crystal; symmetry; case; theory; result; lab value
tetragonal Ca2SiTe4; #121; -; PET-MAD-S 1.6 (machine-learned potential); lowest optical phonon at the zone centre (negative if imaginary) 11.17 cm⁻¹; -
monoclinic YHTeSe; #6; -; r²SCAN+D3(BJ); lowest optical phonon at the zone centre (negative if imaginary) 37.39 cm⁻¹; -
orthorhombic RuCuAl2; #67; -; PET-OMat-S (machine-learned potential); lowest optical phonon at the zone centre (negative if imaginary) 116.0 cm⁻¹; -
orthorhombic Ag3PS4; #31; ε_biax = +1% in the (100) plane, all other strains zero; GGA-PBEsol; lowest optical phonon at the zone centre (negative if imaginary) 33.01 cm⁻¹; -
rhombohedral LaBN2; #166; biaxially strained by -2.25% in the (10-10) plane; r²SCAN; "lowest optical phonon at the zone centre (negative if imaginary) 208.7 cm⁻¹; mean lattice thermal conductivity at 300 K 14.74 W/(m K); lattice thermal conductivity across the c axis at 300 K 15.52 W/(m K); lattice thermal conductivity along the c axis at 300 K 13.19 W/(m K); mean lattice thermal conductivity at 300 K with a single isotope of each element 14.80 W/(m K)"; -
MgSiO3 post-perovskite; #63; under uniaxial strain of -1% in the [010] direction; r²SCAN; "lowest optical phonon at the zone centre (negative if imaginary) 214.9 cm⁻¹; mean electronic relative permittivity 3.181; long-wavelength refractive index (mean over directions) 1.784"; "unstrained MgSiO3 (Pbca): electronic permittivity = 2.66 (along c, 60 K, polarised infrared reflectance); unstrained MgSiO3 (enstatite): refractive index = 1.65 (approximate average index)"
monoclinic LuYO3; #11; -; r²SCAN+D3(BJ); "lowest optical phonon at the zone centre (negative if imaginary) 106.7 cm⁻¹; mean electronic relative permittivity 3.585; long-wavelength refractive index (mean over directions) 1.893"; -
CsErS2; R-3m; -2.4% biaxial strain in the (0001) plane; PET-OMat-S (machine-learned potential); lowest optical phonon at the zone centre (negative if imaginary) 50.43 cm⁻¹; -
cubic IrCuAl2; #225; -; GGA-PBEsol; "lowest optical phonon at the zone centre (negative if imaginary) 119.6 cm⁻¹; electron-phonon coupling constant λ 0.651; electrons' mean free path at 300 K 8.870 nm"; -
Ga2BN2Sb; Cm; -; r²SCAN; lowest optical phonon at the zone centre (negative if imaginary) 12.45 cm⁻¹; -
monoclinic InAl4As2Sb3; #8; under uniaxial strain of -2% in the [010] direction; HSE; lowest optical phonon at the zone centre (negative if imaginary) 45.19 cm⁻¹; -
TaWS2Se2; P3m1; -; optB88-vdW; lowest optical phonon at the zone centre (negative if imaginary) 21.04 cm⁻¹; -